Computed values

| Crystal | Space group | System | lab value | Method | Volume [Å³/atom] |
|---|---|---|---|---|---|
| Ag2BrICl2 | P1, triclinic | - | - | r2SCAN+D3(BJ) | 27 |
| InAl2Te3 | C2/m, monoclinic | - | - | rVV10 | 34 |
| Zr3BN | R32, rhombohedral | - | - | SevenNet-0 (machine-learned potential) | 16 |
| RbCuSe | P6_3/mmc, hexagonal | - | - | PET-OMat-S (machine-learned potential) | 27 |
| In4NAs3 | Pmm2 | - | - | vdW-DF-cx | 25 |
| Cd5MgS4Te2 | P3m1 | - | - | HISS | 28 |
| GaAl2N3 | P3m1 | +1% biaxial strain in the (0001) plane | - | PET-OMat-S (machine-learned potential) | 11 |
| CdHfO3 | Cmcm | - | - | MACE-MPA-0 (machine-learned potential) | 13 |
| ZrTi2SSe5 | P3m1, trigonal | - | - | HSE06+D3(BJ) | 21 |
| Rb3AlH6 | Fm-3m, cubic | - | - | r²SCAN | 17 |
| BaLa3Pd | Pm-3m, cubic | - | - | mBEEF | 41 |
| PdNi3Si4 | Amm2 | - | - | r²SCAN | 12 |
| Cd2Mg2STe3 | P3m1, trigonal | - | - | GGA-PBEsol | 31 |
| Ag2ScGaSSe3 | P1, triclinic | - | - | HSE06 | 26 |
| InGa6P7 | R3m, rhombohedral | at p = 4 GPa | - | GGA-PBEsol | 20 |
| ilmenite-type LiNbO3 | R-3 | - | volume 11.26 Å³/atom (diffraction) | r²SCAN | 11 |